Calculated properties

Bi1 Ga1 Te2 Zr2 (space group P-4m2, no. 115) / MS2 (remark: doubtful) / electronic density of states near the Fermi level (within about 0.2 eV): 0.193 states/eV per atom
Ag1 As2 Mn1 Sr1 (space group I-4m2, no. 119) / PBEsol / density ρ: 6.356 g/cc / ⟨dNN⟩: 2.720 Å / lattice parameter along the a axis: 4.167 Å / unit-cell edge length c: 12.04 Å / mean Ag-site bond distance (CN = 4): 2.573 Å
monoclinic CaC2-II / r²SCAN / formation enthalpy: -0.22 eV per atom [measured: CaC2 (I4/mmm): formation enthalpy -62.7 kJ/mol (298 K)]
ordered Mg0.25Zn0.75O (space group Pmm2, no. 25), -3% (001) biaxial strain / PBEsol / lattice parameter along the a axis: 3.138 Å / lattice constant b: 6.258 Å / unit-cell edge length c: 4.740 Å / density ρ: 5.073 g/cc / ⟨dNN⟩: 1.960 Å / shortest O–X distance (X in the first shell): 1.949 Å
Br6 Pb1 Ti1 (space group P312, no. 149) / SevenNet-l3i5+D3(BJ) (machine-learned potential) / bulk modulus: 12 GPa
ordered Zr0.5Ti0.5O2 (space group P2/c, no. 13), +1% (010) biaxial strain / r²SCAN / conduction-band effective mass: 0.78 m_e
HfZrS3Se (space group P3m1), +1.2% biaxial strain in the (0001) plane / HSE06@PBE / theoretical Eg (direct): 2.333 eV
C2 V1 W1 (space group Pmm2, no. 25) / r²SCAN / lattice parameter along the a axis: 2.766 Å / lattice constant b: 2.875 Å / unit-cell edge length c: 4.972 Å / density ρ: 10.87 g/cc / ⟨dNN⟩: 2.151 Å / shortest W–X distance (X in the first shell): 2.167 Å
Ag2 O2 Sr1 (space group I41/amd, no. 141) / r²SCAN / formation enthalpy: -1.28 eV per atom
Br2 Cd1 F2 K2 (space group P4/mmm, no. 123) / LDA / lowest zone-centre optic mode frequency (negative when imaginary): 47.33 cm-1
O8 Ti3 V1 (space group P63mc, no. 186) / r²SCAN (remark: doubtful: it includes the strain energy of another functional's geometry) / formation enthalpy: -3.06 eV per atom
Si6 Sn5 (space group C2/c, no. 15), at 2 GPa / PBEsol / maximum distance from Sn to its first-shell neighbors: 3.265 Å / ΔV/V0: -2.921 %
As1 B3 Ga3 N5 (space group Cm, no. 8), +0.8% [100] uniaxial strain / PBE / ΔE vs. the undeformed cell: 0.292 meV atom⁻¹ / σ (uniaxial, tension positive): 0.956 GPa
Ge1 Pt1 Zr1 (space group P42/mmc, no. 131) / PET-MAD-S 1.6 (machine-learned potential) / V/N: 20.2 A^3/atom [measured: Ge1 Pt1 Zr1 (Pnma): volume 16.91 Å³/atom (295 K, diffraction)]
HfWO5 (space group Pmn21), -0.5% biaxial strain in the (010) plane / PBEsol / maximum distance from Hf to its first-shell neighbors: 2.089 Å / lattice strain perpendicular to the (010) planes: 0.257 %
Cs2 O1 (space group R-3m, no. 166), [0001], [1-100] shear strain component = +1.5% / PBE0@PBE / theoretical Eg: 2.50 eV [measured: Cs2 O1 (R-3m): band gap 2.0 eV (n-type)]
hexagonal CdSe, +3% [11-20] uniaxial strain / HSE06@PBE / theoretical Eg: 1.46 eV [measured: unstrained CdSe (hexagonal, P63mc): band gap 1.8 eV]
Bi1 F4 Na1 (space group R-3m, no. 166) / r²SCAN+D3(BJ) / formation enthalpy: -2.70 eV per atom
matlockite (PbFCl), +3% (001) biaxial strain / WC / conduction-band effective mass: 0.45 m_e
NaLiCr3O7 (space group Pm) / r²SCAN / largest local spin magnetic moment μ_spin: 2.690 μ_B
Bi1 Ca2 O6 Ta1 (space group P4/mmm, no. 123) / SevenNet-0 (machine-learned potential) / V/N: 15.1 A^3/atom
rocksalt TiC, at 8 GPa / PBEsol / electronic density of states near the Fermi level (within about 0.2 eV): 0.148 states/eV per atom
Bi1 Hf2 Na1 O6 (space group P4mm, no. 99) / PBE / density ρ: 7.954 g/cc / ⟨dNN⟩: 2.115 Å / lattice parameter along the a axis: 5.828 Å / unit-cell edge length c: 4.210 Å
Ca6 Cr5 O15 (space group P1, no. 1) / PBE+U / net magnetic moment μ: 0.08 μ_B/atom
Ge2 Sb1 Sc1 Te5 (space group P3m1, no. 156) / LDA / hole effective mass (harmonic mean over directions): 0.134 m_e
Bi5 Sb1 Se4 Te5 (space group Cm, no. 8), -1.2% (001) biaxial strain / HSE06@PBE / theoretical Eg (direct): 0.434 eV
In1 N1 P1 Sb1 (space group P3m1, no. 156) / PBE+D3(BJ) / theoretical Eg (direct): 0.306 eV
Bi1 Cl5 Li2 (space group I4/m, no. 87) / LDA (remark: without LO-TO splitting) / highest Γ-point phonon frequency: 506 cm-1
O6 Ru1 Sr2 Zr1 (space group I4/m, no. 87), (001) biaxial strain, ε∥ = +4.5%, ε⊥ = 0 / r²SCAN / ⟨dNN⟩: 2.183 Å / shortest Ru–X distance (X in the first shell): 1.974 Å / maximum distance from Ru to its first-shell neighbors: 2.069 Å
Al2 Li1 Pd1 (space group Fm-3m, no. 225), at 5 GPa / r²SCAN / bulk modulus: 136 GPa
ordered In0.6Al0.2Ga0.2As (space group Cm, no. 8), +1% [010] uniaxial strain / PBEsol / lattice parameter along the a axis: 21.70 Å / lattice constant b: 4.223 Å / unit-cell edge length c: 5.888 Å / density ρ: 5.217 g/cc / ⟨dNN⟩: 2.513 Å / shortest Al–X distance (X in the first shell): 2.453 Å
Ge2 Hf1 O8 Si1 (space group P3, no. 143), +1.2% (0001) biaxial strain / HSE06@PBE / theoretical Eg: 5.31 eV